First-principles data

Crystal & Symmetry & Case & Functional & Remark & Result & expt. \\
\hline
In$_2$AlP$_2$As & I-4m2 & - & MACE-MPA-0 (machine-learned potential) & - & isotropic shear modulus μ (Hill approximation) 30.49 GPa; aggregate Young's modulus Y (VRH) 80.11 GPa; single-crystal elastic constant C11 122.7 GPa; single-crystal elastic constant C12 33.19 GPa; single-crystal elastic constant C13 58.38 GPa; single-crystal elastic constant C33 100.1 GPa & - \\
ScBiO$_4$ & I-4 & - & SevenNet-l3i5+D3(BJ) (machine-learned potential) & - & isotropic shear modulus μ (Hill approximation) 6.10 GPa; aggregate Young's modulus Y (VRH) 15.19 GPa; single-crystal elastic constant C11 19.94 GPa; single-crystal elastic constant C12 1.51 GPa; single-crystal elastic constant C13 7.49 GPa; single-crystal elastic constant C33 17.16 GPa & - \\
double perovskite Cs2AgInBr6 & Fm-3m & - & optB88-vdW & - & isotropic shear modulus μ (Hill approximation) 10.35 GPa; aggregate Young's modulus Y (VRH) 27.46 GPa; single-crystal elastic constant C11 42.46 GPa; single-crystal elastic constant C12 18.32 GPa; single-crystal elastic constant C44 9.34 GPa; VRH Poisson's ratio 0.327 & - \\
Ba$_2$LaNbO$_6$ & Fm-3m & with the lattice vectors of Ba$_2$LuNbO$_6$ & PBE & - & isotropic shear modulus μ (Hill approximation) 69.58 GPa; aggregate Young's modulus Y (VRH) 186.7 GPa; single-crystal elastic constant C11 377.0 GPa; single-crystal elastic constant C12 105.9 GPa; single-crystal elastic constant C44 43.00 GPa & - \\
Fe$_3$Ni$_3$AsP$_2$ & Pm & - & MACE-MPA-0 (machine-learned potential) & - & isotropic shear modulus μ (Hill approximation) 62.29 GPa; aggregate Young's modulus Y (VRH) 165.8 GPa & - \\
indium phosphide (InP) & - & - & PBEsol & - & isotropic shear modulus μ (Hill approximation) 32.36 GPa; aggregate Young's modulus Y (VRH) 83.57 GPa; single-crystal elastic constant C11 94.50 GPa; single-crystal elastic constant C12 52.75 GPa; single-crystal elastic constant C44 43.42 GPa & shear modulus 34 GPa, Young's modulus 89 GPa, C11 101.1 GPa (zincblende, 300 K), C12 57.6 GPa (cubic ZnS structure), C44 45.6 GPa (298 K) \\
Y$_2$InN$_3$ & P-3m1 & - & PBEsol & - & isotropic shear modulus μ (Hill approximation) 95.69 GPa; aggregate Young's modulus Y (VRH) 242.2 GPa; single-crystal elastic constant C11 328.1 GPa; single-crystal elastic constant C12 105.8 GPa; single-crystal elastic constant C13 92.54 GPa & - \\
WMoS$_2$Se$_2$ & P-6m2 & - & rev-vdW-DF2 & - & isotropic shear modulus μ (Hill approximation) 37.56 GPa; aggregate Young's modulus Y (VRH) 91.51 GPa; single-crystal elastic constant C11 206.2 GPa; single-crystal elastic constant C12 46.60 GPa; single-crystal elastic constant C13 11.46 GPa & - \\
NiO & R-3m & - & PBEsol & doubtful & isotropic shear modulus μ (Hill approximation) 74.39 GPa; aggregate Young's modulus Y (VRH) 202.1 GPa; single-crystal elastic constant C11 335.1 GPa; single-crystal elastic constant C12 181.8 GPa; single-crystal elastic constant C13 200.9 GPa; single-crystal elastic constant C33 298.5 GPa & shear modulus 90.77 GPa (298 K, Voigt-Reuss-Hill average of measured pseudocubic elastic constants), Young's modulus 231.9 GPa (single crystal, 298 K, Voigt-Reuss-Hill average of measured pseudocubic elastic constants) \\
In2O2Te & I4/mmm & - & SevenNet-l3i5 (machine-learned potential) & - & isotropic shear modulus μ (Hill approximation) 16.42 GPa; aggregate Young's modulus Y (VRH) 45.81 GPa; single-crystal elastic constant C11 121.8 GPa; single-crystal elastic constant C12 92.35 GPa; single-crystal elastic constant C13 50.95 GPa; single-crystal elastic constant C33 73.27 GPa & - \\
MnFeCo$_6$ & Fm-3m & - & MEAM (force field) & - & isotropic shear modulus μ (Hill approximation) 79.42 GPa; aggregate Young's modulus Y (VRH) 210.7 GPa; single-crystal elastic constant C11 272.1 GPa; single-crystal elastic constant C12 166.7 GPa; single-crystal elastic constant C44 104.6 GPa; VRH Poisson's ratio 0.326 & - \\
KTlSnF6 & P3m1 & - & SevenNet-0 (machine-learned potential) & - & isotropic shear modulus μ (Hill approximation) 8.89 GPa; aggregate Young's modulus Y (VRH) 23.73 GPa; single-crystal elastic constant C11 41.76 GPa; single-crystal elastic constant C12 20.81 GPa; single-crystal elastic constant C13 15.83 GPa; single-crystal elastic constant C33 30.24 GPa & - \\
Ga$_2$AlPAs$_2$ & C2 & - & MACE-MPA-0 (machine-learned potential) & - & isotropic shear modulus μ (Hill approximation) 39.60 GPa; aggregate Young's modulus Y (VRH) 101.6 GPa & - \\
Sr2MgReS6 & Fm-3m & - & MACE-MPA-0 (machine-learned potential) & - & isotropic shear modulus μ (Hill approximation) 6.30 GPa; aggregate Young's modulus Y (VRH) 18.22 GPa; single-crystal elastic constant C11 91.87 GPa; single-crystal elastic constant C12 39.49 GPa; single-crystal elastic constant C44 0.95 GPa & - \\
Ca$_2$H$_2$ClBr & P4mm & - & r2SCAN+D3(BJ) & - & isotropic shear modulus μ (Hill approximation) 26.36 GPa; aggregate Young's modulus Y (VRH) 64.77 GPa; single-crystal elastic constant C11 100.2 GPa; single-crystal elastic constant C12 22.66 GPa; single-crystal elastic constant C13 30.53 GPa & - \\
Si5Ge3Sn2 & R3m & - & PET-OMAD-S (machine-learned potential) & - & isotropic shear modulus μ (Hill approximation) 29.71 GPa; aggregate Young's modulus Y (VRH) 77.64 GPa; single-crystal elastic constant C11 105.7 GPa; single-crystal elastic constant C12 43.33 GPa; single-crystal elastic constant C13 46.15 GPa; single-crystal elastic constant C33 121.3 GPa & - \\
Zn$_2$GaAl$_3$O$_8$ & R-3m & - & PBEsol & - & isotropic shear modulus μ (Hill approximation) 97.86 GPa; aggregate Young's modulus Y (VRH) 252.1 GPa; single-crystal elastic constant C11 347.1 GPa; single-crystal elastic constant C12 127.0 GPa; single-crystal elastic constant C13 113.0 GPa & - \\
V$_6$BiSb & P-6m2 & - & PET-OMat-S (machine-learned potential) & - & isotropic shear modulus μ (Hill approximation) 21.81 GPa; aggregate Young's modulus Y (VRH) 61.62 GPa; single-crystal elastic constant C11 158.4 GPa; single-crystal elastic constant C12 116.1 GPa; single-crystal elastic constant C13 64.47 GPa; single-crystal elastic constant C33 249.9 GPa & - \\
ZrC & Fm-3m & on the lattice of TaC & PET-OMAD-S (machine-learned potential) & - & isotropic shear modulus μ (Hill approximation) 208.6 GPa; aggregate Young's modulus Y (VRH) 536.1 GPa; single-crystal elastic constant C11 895.5 GPa; single-crystal elastic constant C12 175.9 GPa; single-crystal elastic constant C44 142.4 GPa; VRH Poisson's ratio 0.285 & unstrained ZrC (B1, Fm-3m): shear modulus 178 GPa (300 K); unstrained ZrC (cubic, Fm-3m): Young's modulus 390 GPa (300 to 700 K), Poisson's ratio 0.196 (polycrystal, 293 K) \\
Zr$_2$S$_3$Se & P-3m1 & - & GFN1-xTB (tight binding) & doubtful: it relaxed to a cell whose proportions differ from the given one's by over 8% & isotropic shear modulus μ (Hill approximation) 12.49 GPa; aggregate Young's modulus Y (VRH) 34.68 GPa; single-crystal elastic constant C11 110.2 GPa; single-crystal elastic constant C12 51.57 GPa; single-crystal elastic constant C13 23.48 GPa & - \\
MgAl$_2$TiO$_6$ & P4/mmm & - & MACE-MPA-0 (machine-learned potential) & - & isotropic shear modulus μ (Hill approximation) 114.0 GPa; aggregate Young's modulus Y (VRH) 285.4 GPa; single-crystal elastic constant C11 353.9 GPa; single-crystal elastic constant C12 102.7 GPa; single-crystal elastic constant C13 111.4 GPa; single-crystal elastic constant C33 367.5 GPa & - \\
HgCd$_3$S$_2$Se$_2$ & P3m1 & - & Stillinger-Weber (force field) & - & isotropic shear modulus μ (Hill approximation) 31.60 GPa; aggregate Young's modulus Y (VRH) 80.29 GPa; single-crystal elastic constant C11 103.2 GPa; single-crystal elastic constant C12 38.47 GPa; single-crystal elastic constant C13 33.75 GPa; single-crystal elastic constant C33 106.2 GPa & - \\
CsLuF$_4$ & R-3m & - & PET-MAD-S 1.6 (machine-learned potential) & - & isotropic shear modulus μ (Hill approximation) 26.46 GPa; aggregate Young's modulus Y (VRH) 69.03 GPa; single-crystal elastic constant C11 89.67 GPa; single-crystal elastic constant C12 48.60 GPa; single-crystal elastic constant C13 35.22 GPa; single-crystal elastic constant C33 112.0 GPa & - \\
Ni6InBi & Pmm2 & - & PET-OMat-S (machine-learned potential) & - & isotropic shear modulus μ (Hill approximation) 39.71 GPa; aggregate Young's modulus Y (VRH) 108.8 GPa & - \\
PdNi$_7$ & P2/m & - & MEAM (force field) & - & isotropic shear modulus μ (Hill approximation) 83.84 GPa; aggregate Young's modulus Y (VRH) 218.9 GPa; VRH Poisson's ratio 0.305; longitudinal sound velocity v$_l$ (polycrystalline) 5.673 km/s; isotropic aggregate V$_S$ 3.002 km/s; Debye temperature derived from elastic moduli 442.1 K & - \\
MgZnO$_2$ & P-6m2 & - & PBE & - & isotropic shear modulus μ (Hill approximation) 50.40 GPa; aggregate Young's modulus Y (VRH) 134.9 GPa; single-crystal elastic constant C11 181.0 GPa; single-crystal elastic constant C12 133.5 GPa; single-crystal elastic constant C13 95.71 GPa & - \\
platinum diphosphide (PtP$_2$) & C2/c & - & PBE & - & isotropic shear modulus μ (Hill approximation) 74.06 GPa; aggregate Young's modulus Y (VRH) 186.7 GPa; VRH Poisson's ratio 0.260; longitudinal sound velocity v$_l$ (polycrystalline) 5.244 km/s; isotropic aggregate V$_S$ 2.985 km/s; Debye temperature derived from elastic moduli 383.3 K & - \\
Sc$_2$GaAlO$_6$ & R3 & - & MACE-MPA-0 (machine-learned potential) & - & isotropic shear modulus μ (Hill approximation) 87.39 GPa; aggregate Young's modulus Y (VRH) 224.7 GPa; single-crystal elastic constant C11 336.1 GPa; single-crystal elastic constant C12 156.0 GPa; single-crystal elastic constant C13 97.03 GPa; single-crystal elastic constant C33 240.9 GPa & - \\
half-Heusler ScPdSb & F-43m & - & PET-OMat-S (machine-learned potential) & - & isotropic shear modulus μ (Hill approximation) 49.34 GPa; aggregate Young's modulus Y (VRH) 127.4 GPa; single-crystal elastic constant C11 151.9 GPa; single-crystal elastic constant C12 76.85 GPa; single-crystal elastic constant C44 59.27 GPa; VRH Poisson's ratio 0.291 & - \\
LaYGa$_2$O$_6$ & P4/mmm & - & PBEsol & - & isotropic shear modulus μ (Hill approximation) 107.2 GPa; aggregate Young's modulus Y (VRH) 272.4 GPa; single-crystal elastic constant C11 345.9 GPa; single-crystal elastic constant C12 127.1 GPa; single-crystal elastic constant C13 120.3 GPa & - \\
HgAg6Cl8 & Fm-3m & - & GFN1-xTB (tight binding) & - & isotropic shear modulus μ (Hill approximation) 12.49 GPa; aggregate Young's modulus Y (VRH) 34.71 GPa; single-crystal elastic constant C11 84.10 GPa; single-crystal elastic constant C12 36.50 GPa; single-crystal elastic constant C44 7.87 GPa & - \\
TaWRh$_3$Co$_3$ & P-4m2 & - & SevenNet-0 (machine-learned potential) & - & isotropic shear modulus μ (Hill approximation) 54.70 GPa; aggregate Young's modulus Y (VRH) 151.4 GPa; single-crystal elastic constant C11 256.0 GPa; single-crystal elastic constant C12 196.9 GPa; single-crystal elastic constant C13 187.0 GPa; single-crystal elastic constant C33 301.6 GPa & - \\